| Formula | Space group | System | Functional | Result | lab value |
|---|---|---|---|---|---|
| FrNb3O8 | P21/m | temperature: 300 | r2SCAN | c-axis phonon thermal conductivity κ_ph at room temperature (Boltzmann transport equation, r²SCAN meta-GGA) 1.75 W/(m K) | - |
| orthorhombic NaAlC₂N₄ | Pbcn | - | B3LYP, of the electrons alone, at long wavelengths | birefringence magnitude 0.443; refractive index 1.790 | - |
| tetragonal Tl₆CaBa(111) | P4/mmm | - | r2SCAN | specific surface energy 0.44 J m⁻² | - |
| orthorhombic TiCeN₂ | Pnma | wavelength: 5000, thickness: 10 | r2SCAN | b* 0.0; C* 4; solar-weighted absorptance of a planar surface 55 %; T_vis (daylight, 10 nm thick film) 47 %; spectral width of the hyperbolic region 0.00 eV; reflectance contrast between polarisations at 5000 nm 5 points | - |
| orthorhombic SrCsAsSe₄ | P2₁2₁2₁ | - | r²SCAN+rVV10 | mass per unit volume 4.56 g/cc; E_compound − E_competing phases 52 meV atom⁻¹; cohesive energy 3.45 eV per atom | - |
| monoclinic SnGe₂O₆ | C2/c | - | r2SCAN | atomic volume 13.3 Å^3/atom | - |
| trigonal ZnMgSeS | P3m1 | temperature: 300 | Boltzmann equation in PET-MAD, on a structure that the potential relaxed and DFT didn't | direction-averaged lattice thermal conductivity at room temperature from the phonon BTE with a machine-learning interatomic potential 14.61 W/(m K); κ_L along the highest-κ_L direction (BTE, MLIP, 300 K) 17.77 W/(m K); phonon thermal conductivity κ_ph in the direction where it is lowest, from the Boltzmann equation with an ML potential at room temperature 8.28 W/(m K); κ_L anisotropy (max/min) at room temperature from the phonon BTE with an ML potential 2.15; average isotopically pure lattice thermal conductivity at room temperature (BTE, machine-learning potential) 15.34 W/(m K); phonon ⟨Γ/ω⟩ at room temperature (MLIP, BTE) 0.91 % | - |
| monoclinic IrCoLa₂B₂ | P2₁ | - | r2SCAN | shear modulus μ 33 GPa; modulus of elasticity 89 GPa | - |
| rhombohedral Be₂Ti₆BC₆(0001) | R3̄m | - | PBEsol | specific surface energy 1.99 J m⁻² | - |
| rhombohedral GaZnLu₂GeAsO₂ | R3m | - | r2SCAN | atomic volume 16.9 Å^3/atom | - |
| hexagonal CuSrSb | P6₃/mmc | - | r²SCAN+rVV10 | shear modulus μ 40 GPa; modulus of elasticity 97 GPa | shear modulus 35 GPa (polycrystal, 99% dense, 295 K, sing-around ultrasonics), Young's modulus 85 GPa (polycrystal, 99% dense, 295 K, sing-around ultrasonics) |
| orthorhombic ZnGeP₂ | Pna2₁ | temperature: 300 | Boltzmann equation in r²SCAN | mean phonon thermal conductivity at room temperature calculated with the r2SCAN functional 38.4 W/(m K); minimum principal component of κ_ph(300 K) from the BTE at the r²SCAN level 37.42 W/(m K); r2SCAN Boltzmann-transport lattice thermal conductivity anisotropy (highest/lowest direction) at room temperature 1.05; average relative linewidth ⟨Γ/ω⟩ at room temperature from the r2SCAN phonon Boltzmann equation 0.76 %; proportion of κ_L due to wave-like phonon tunnelling at room temperature (Boltzmann equation, r2SCAN) 0.42 % | ZnGeP2 (chalcopyrite, I-42d): thermal conductivity 0.35 W/(cm K) (single crystal) |
| orthorhombic ZnMgNI | Pbca | temperature: 300 | Boltzmann equation in PET-MAD, on a structure that the potential relaxed and DFT didn't | direction-averaged lattice thermal conductivity at room temperature from the phonon BTE with a machine-learning interatomic potential 0.68 W/(m K); κ_L along the highest-κ_L direction (BTE, MLIP, 300 K) 0.82 W/(m K); phonon thermal conductivity κ_ph in the direction where it is lowest, from the Boltzmann equation with an ML potential at room temperature 0.60 W/(m K); κ_L anisotropy (max/min) at room temperature from the phonon BTE with an ML potential 1.37; average isotopically pure lattice thermal conductivity at room temperature (BTE, machine-learning potential) 0.69 W/(m K); phonon ⟨Γ/ω⟩ at room temperature (MLIP, BTE) 7.05 % | - |
| orthorhombic Pt₃S₂ | Immm | - | r²SCAN+rVV10, from the optical spectrum | ω_p,intra 4.15 eV | - |
| tetragonal Be₇ZnO₈ | P4̄m2 | - | r2SCAN | formation energy per atom -2.76 eV per atom | - |
| rhombohedral Bi₂MgK₄ | R3̄m | - | r2SCAN | bulk modulus 12 GPa | - |